Crystal & Symmetry & Theory & Remark & Result & expt. \\
\hline
PdCr2O6 & P42/mnm & GGA-PBE & - & net spin moment 0.0 Bohr magnetons per atom & - \\
CsK2As7 & Cc & r²SCAN & - & average volume per atom 34 Å^3/atom & - \\
B$_{4}$SeS$_{3}$ & R3m, no. 160 & r²SCAN+rVV10 & - & average volume per atom 14 Å^3/atom & - \\
BaCoS$_{2}$ & I$\bar{4}$2d, no. 122 & r²SCAN & - & average volume per atom 24 Å^3/atom & BaCoS2 (Cmme): volume = 23.37 Å³/atom (diffraction) \\
BeGeN$_{2}$ & P$\bar{3}$m1, no. 164 & HSE & - & computed E$_{g}$ 3.9 eV & BeGeN2 (Pmc21): band gap = 4.9 eV (powder, diffuse reflectance) \\
KPrO2 & R-3m & r²SCAN+rVV10 & 4f moments left out & net spin moment 0.0 Bohr magnetons per atom & - \\
K$_{2}$AgCuF$_{6}$ & P4/mbm, no. 127 & HSE & - & computed smallest direct band-gap energy E$_{g}$,dir 0.90 eV & - \\
lithium zinc arsenide (LiZnAs) & P6$_{3}$mc, no. 186 & r²SCAN & - & density ρ 4.91 g/cm3; energy above the convex hull of competing phases 34 meV/atom; E$_{coh}$ 2.57 eV atom⁻¹ & LiZnAs (zincblende, F-43m): density = 4.58 g/cm³ \\
Ba$_{2}$PaMoO$_{6}$ & Fm$\bar{3}$m, no. 225 & r²SCAN+U & - & computed E$_{g}$ 2.0 eV & - \\
MnCrO3 & Cc & r²SCAN & - & formation energy -2.2 eV atom⁻¹ & - \\
GdPd2Pb & Fm-3m & GGA-PBE & - & net spin moment 0.0 Bohr magnetons per atom & - \\
Li$_{2}$ZnSi & F$\bar{4}$3m, no. 216 & GGA-PBE & - & average volume per atom 14 Å^3/atom & Li2ZnSi (P-3m1): volume = 16.06 Å³/atom (diffraction) \\
zinc telluride (ZnTe) & P6$_{4}$22, no. 181 & GGA-PBE & - & formation energy -0.3 eV atom⁻¹ & ZnTe (F-43m): formation enthalpy = -28.5 kcal/mol (298 K) \\
La$_{2}$ZnNiO$_{5}$ & Ima2, no. 46 & r²SCAN+U & - & average volume per atom 14 Å^3/atom & - \\
MgO$_{3}$(O$_{2}$) & Pmm2, no. 25 & r²SCAN & - & formation energy -0.6 eV atom⁻¹ & - \\
Ca$_{3}$Lu$_{2}$Ge$_{3}$ & P6$_{3}$/mcm, no. 193 & r²SCAN & - & net spin moment 0.0 Bohr magnetons per atom & - \\
SrHgSi & C2/m, no. 12 & r²SCAN & - & average volume per atom 26 Å^3/atom & - \\
CsTlI4 & No. 63 & GGA-PBE & - & net spin moment 0.0 Bohr magnetons per atom & - \\
Ni$_{3}$Fe$_{3}$Se$_{5}$S$_{3}$ & R3m, no. 160 & r²SCAN & - & max. atomic moment 3.44 μB; net magnetization 0.01 T; absolute value of the spin polarization at E$_{F}$ 65 %; energy gain of the FM state over the most stable alternative spin configuration -88 meV per magnetic atom & - \\
CaLaAsTe & P2$_{1}$/m, no. 11 & GGA-PBE & - & density ρ 5.06 g/cm3; energy above the convex hull of competing phases 52 meV/atom; E$_{coh}$ 4.44 eV atom⁻¹ & - \\
Be$_{2}$GaPTe$_{2}$ & P3m1, no. 156 & r²SCAN & - & net spin moment 0.0 Bohr magnetons per atom & - \\
LiMgSbO$_{4}$ & Imma, no. 74 & r²SCAN & - & computed smallest direct band-gap energy E$_{g}$,dir 2.69 eV & - \\
CsNbI$_{4}$Cl$_{2}$ & C2, no. 5 & HSEsol & - & net spin moment 0.0 Bohr magnetons per atom & - \\
Li2PtGa & F-43m & r²SCAN & - & average volume per atom 14 Å^3/atom & volume = 13.97 Å³/atom (diffraction) \\
Hg$_{3}$O(SO$_{4}$) & C2, no. 5 & r²SCAN & - & net spin moment 0.0 Bohr magnetons per atom & - \\
TlGaF$_{4}$ & P4/mbm, no. 127 & HSE & - & computed E$_{g}$ 5.4 eV & - \\
CsBaSrReO6 & Pc & r²SCAN & - & formation energy -2.5 eV atom⁻¹ & - \\
ThNI & P4/nmm & r²SCAN+rVV10 & - & density ρ 7.92 g/cm3; energy above the convex hull of competing phases -370 meV/atom; E$_{coh}$ 6.26 eV atom⁻¹ & - \\
Tl$_{2}$Hg$_{3}$S$_{4}$ & C2, no. 5 & r²SCAN+rVV10 & - & density ρ 7.84 g/cm3; energy above the convex hull of competing phases 62 meV/atom; E$_{coh}$ 2.39 eV atom⁻¹ & - \\
tellurium(IV) oxide (TeO$_{2}$) & P4$_{2}$/ncm, no. 138 & r²SCAN+rVV10 & - & formation energy -1.1 eV atom⁻¹ & TeO2 (P41212): formation enthalpy = -77.3 kcal/mol, or -1.12 eV/atom (298 K) \\
Hf$_{6}$Ni$_{7}$Be$_{16}$ & Fm$\bar{3}$m, no. 225 & r²SCAN & - & computed E$_{g}$ 0.0 eV & - \\
vacancy-ordered double perovskite rubidium hexachlorohafnate & Fm$\bar{3}$m, no. 225 & G0W0 with spin-orbit coupling & - & computed E$_{g}$ 7.0 eV & - \\